First-principles data

In2Al2AsSb3 (space group Pmm2, orthorhombic) by PET-OMAD-S (machine-learned potential) -> bulk modulus 49 GPa
LaYV2O8 (space group I-4, tetragonal) by DFT (PBEsol) -> volume 12 Å³ per atom
Ta2WCN2 (space group Pm, monoclinic), with the lattice vectors of Ta2NbCN2 by DFT (PBEsol) -> density of states within about 0.2 eV of the Fermi level 0.153 states/eV per atom, Drude plasma energy (mean over directions) 3.232 eV, resistivity times mean free path, ρλ (mean over directions) 29.59 10⁻¹⁶ Ω m²
Mo2N (space group Pnnm) by HSE06 hybrid DFT (remark: doubtful: it includes the strain energy of another functional's geometry) -> formation energy -0.2 eV per atom [experiment: Mo2N (I41/amd): formation enthalpy -81.89 kJ/mol, or -0.2829 eV/atom (powder, 298 K, combustion calorimetry)]
open-framework elemental silicon (Si24) (space group Cmcm, orthorhombic), under uniaxial strain of -1.6% in the [010] direction by HSE06 hybrid DFT -> calculated band gap 0.9 eV [experiment: unstrained Si (Cmcm): band gap 1.29 eV (powder, optical absorption edge)]
Ga2Al2As3Sb (space group C2) by HSE06 hybrid DFT -> shortest distance from Sb to its first shell of neighbours 2.615 Å, longest distance from Sb to its first shell of neighbours 2.628 Å
BaAl2SiSe6 (space group P1, triclinic) by DFT (PBEsol) (remark: doubtful) -> hole mass (harmonic mean over directions) 0.891 m_e
HfO2 (space group Pca21), at 10 GPa by HSE06 hybrid DFT -> calculated band gap 6.2 eV [experiment: HfO2 (monoclinic, P21/c) at ambient pressure: band gap 6.0 eV (approximate)]
BaPbBO3Br (space group P3, trigonal), (0001) in-plane biaxial strain of -2.4% by DFT (PBEsol) -> energy relative to the unstrained cell 6.659 meV/atom, mean in-plane stress, positive in tension -2.001 GPa
CsCl-type AuMg by r2SCAN meta-GGA -> formation energy -0.6 eV per atom
Sr2ZnO2Br2 (space group C2/m, monoclinic), +1% equibiaxial strain in (100), other strain components zero by r2SCAN meta-GGA -> energy relative to the unstrained cell 1.248 meV/atom, mean in-plane stress, positive in tension 0.891 GPa
HfAu2 (space group P6/mmm, hexagonal) by r²SCAN+SOC -> formation energy -0.5 eV per atom